Computed values

Task: estimate the DFT-PBEsol result for ZnSiO3 (space group C2/m) (remark: without LO-TO splitting).
Answer: ω_max(Γ) 908 cm-1

Q: What does PET-OMAD-S (machine-learned potential) give for In2Ga2AlAs5 (space group R3m, #160) (remark: without LO-TO splitting)?
A: The ω_max(Γ) is 354 cm-1.

Q: What does DFT-PBEsol give for Cd2Hg2SeTe3 (space group P3m1) (remark: without LO-TO splitting)?
A: The ω_max(Γ) is 167 cm-1.

Q: What does PET-OMat-S+D3(BJ) (machine-learned potential) give for GaAlNP (space group P3m1) (remark: without LO-TO splitting)?
A: The ω_max(Γ) is 661 cm-1.

Q: What does DFT (LDA) give for ordered In0.5Ga0.5Se (space group R3m, #160) (remark: without LO-TO splitting)?
A: The ω_max(Γ) is 271 cm-1.

Q: What does DFT-PBEsol give for ordered RuGe0.5Si0.5 (space group P4/mmm, #123) (remark: without LO-TO splitting)?
A: The ω_max(Γ) is 406 cm-1.

Q: What does PET-MAD-S 1.6+D3(BJ) (machine-learned potential) give for Zn3SSeTe (space group Cm, #8) (remark: without LO-TO splitting)?
A: The ω_max(Γ) is 305 cm-1.

Q: What does SevenNet-l3i5 (machine-learned potential) give for InAlO3 (space group R3c, #161) (remark: without LO-TO splitting)?
A: The ω_max(Γ) is 669 cm-1.

Task: estimate the PET-OMAD-S+D3(BJ) (machine-learned potential) result for W2MoS3Se3 (space group Cm) (remark: without LO-TO splitting).
Answer: ω_max(Γ) 430 cm-1

Q: What does PET-OMat-S (machine-learned potential) give for ordered AlP0.2As0.8 (space group Imm2, #44) (remark: without LO-TO splitting)?
A: The ω_max(Γ) is 413 cm-1.

Task: estimate the DFT-PBEsol result for Mg2PCl (space group P-6m2, #187) (remark: without LO-TO splitting).
Answer: ω_max(Γ) 340 cm-1

Q: What does PET-OMat-S+D3(BJ) (machine-learned potential) give for Mo3SSe4Te (space group Cm, #8) (remark: without LO-TO splitting)?
A: The ω_max(Γ) is 398 cm-1.

Task: estimate the SevenNet-0 (machine-learned potential) result for Be3ZnO4 (space group Amm2, #38) (remark: without LO-TO splitting).
Answer: ω_max(Γ) 865 cm-1

Q: What does rigid-ion Morse (force field) give for ScAlO3 (space group R-3, #148) (remark: without LO-TO splitting)?
A: The ω_max(Γ) is 844 cm-1.

Task: estimate the PET-OMat-S (machine-learned potential) result for Pb2SnSe2Te (space group Imm2, #44) (remark: without LO-TO splitting).
Answer: ω_max(Γ) 121 cm-1

Task: estimate the DFT-PBE result for CdInAlO4 (space group R3m, #160) (remark: without LO-TO splitting).
Answer: ω_max(Γ) 649 cm-1

Q: What does SevenNet-0 (machine-learned potential) give for HFeSe2 (space group Pnma) (remark: without LO-TO splitting)?
A: The ω_max(Γ) is 1819 cm-1.

Task: estimate the MACE-MPA-0+D3(BJ) (machine-learned potential) result for YTaO4 (space group P21, #4) (remark: without LO-TO splitting).
Answer: ω_max(Γ) 777 cm-1
In the lab, YTaO4 (C2/c) shows a highest zone-centre phonon of 825 cm⁻¹ (powder, Raman at room temperature).

Q: What does EAM (force field) give for Au4Ag (space group R-3m, #166) (remark: without LO-TO splitting)?
A: The ω_max(Γ) is 141 cm-1.

Q: What does PET-OMat-S (machine-learned potential) give for Fe3Co2 (space group Fmmm) (remark: without LO-TO splitting)?
A: The ω_max(Γ) is 291 cm-1.

Q: What does PET-OMat-S (machine-learned potential) give for InGaAlP3 (space group P3m1, #156) (remark: without LO-TO splitting)?
A: The ω_max(Γ) is 426 cm-1.

Task: estimate the PET-OMat-S (machine-learned potential) result for FeCoNi (space group P3m1, #156) (remark: without LO-TO splitting).
Answer: ω_max(Γ) 269 cm-1

Q: What does PET-MAD-S 1.6 (machine-learned potential) give for CaGa2GeTe (space group P63mc) (remark: without LO-TO splitting)?
A: The ω_max(Γ) is 240 cm-1.

Q: What does PBE+D3(BJ) give for In2GaSe3 (space group P1, #1) (remark: without LO-TO splitting)?
A: The ω_max(Γ) is 256 cm-1.

Task: estimate the MACE-MPA-0 (machine-learned potential) result for Zn2SO (space group P4/mmm) (remark: without LO-TO splitting).
Answer: ω_max(Γ) 341 cm-1

Task: estimate the PET-MAD-S 1.6 (machine-learned potential) result for NbWO4 (space group Cmmm, #65) (remark: without LO-TO splitting).
Answer: ω_max(Γ) 713 cm-1

Task: estimate the Stillinger-Weber (force field) result for Cd3Zn2Se4Te (space group Cm, #8) (remark: without LO-TO splitting).
Answer: ω_max(Γ) 314 cm-1

Task: estimate the DFT-PBE result for CoAuIn2Al2 (space group R-3m, #166) (remark: without LO-TO splitting).
Answer: ω_max(Γ) 337 cm-1

Task: estimate the MACE-MPA-0 (machine-learned potential) result for YNbO4 (space group P2/c, #13) (remark: without LO-TO splitting).
Answer: ω_max(Γ) 756 cm-1
As measured, YNbO4 (M fergusonite (monoclinic), C2/c) has a highest zone-centre phonon of 832 cm⁻¹ (Raman-active modes only, Raman spectroscopy).

Task: estimate the PET-OMAD-S (machine-learned potential) result for PdSeS (space group Pca21, #29) (remark: without LO-TO splitting).
Answer: ω_max(Γ) 369 cm-1

Task: estimate the DFT-PBEsol result for GaAl3PSb3 (space group Cm, #8) (remark: without LO-TO splitting).
Answer: ω_max(Γ) 403 cm-1

Q: What does DFT-PBEsol give for GeSb2Se2Te2 (space group R-3m, #166) (remark: without LO-TO splitting)?
A: The ω_max(Γ) is 179 cm-1.